Simulation summary

## chromium(III) vanadate-III, uniaxial [001] strain of -1%
PET-OMat-S (machine-learned potential) results
V/N: 12.2 Å^3/atom
expt.: unstrained CrVO4 (Cmcm): volume 11.38 Å³/atom (diffraction)

## Sb2FeAlO6 (C2/m)
PW91 results
remark: doubtful
V/N: 11.7 Å^3/atom

## Cu4OCl2 (I4/mmm), 6 GPa
GFN1-xTB (tight binding) results
remark: doubtful: it relaxed to a cell whose proportions differ from the given one's by over 8%
V/N: 14.4 Å^3/atom

## Zr2Mo3C3Sn2 (P3m1), 6 GPa
PBE results
V/N: 17.3 Å^3/atom

## HfZrMo2N4 (Pmm2)
MACE-MPA-0 (machine-learned potential) results
remark: doubtful: it relaxed to a cell whose proportions differ from the given one's by over 8%
V/N: 11.1 Å^3/atom

## magnesium titanium trioxide perovskite (Pnma)
LDA results
V/N: 9.5 Å^3/atom
expt.: MgTiO3 (R-3): volume 10.25 Å³/atom (diffraction)

## TaNbN2 (P-6m2), biaxially strained by +2% in the (11-20) plane
PET-MAD-S 1.6 (machine-learned potential) results
V/N: 11.0 Å^3/atom

## Sn3S2Se (Immm), biaxially strained by -2% in the (100) plane
PBEsol results
V/N: 23.9 Å^3/atom

## Pr6Fe4Pt13 (Im-3m)
PBE results
V/N: 19.8 Å^3/atom

## LiF2H (R-3m)
PET-OMat-S (machine-learned potential) results
V/N: 8.8 Å^3/atom

## InGa3O6 (Cm)
PBE results
V/N: 11.8 Å^3/atom

## Li2TaNbO6 (C2)
MACE-MPA-0 (machine-learned potential) results
V/N: 12.6 Å^3/atom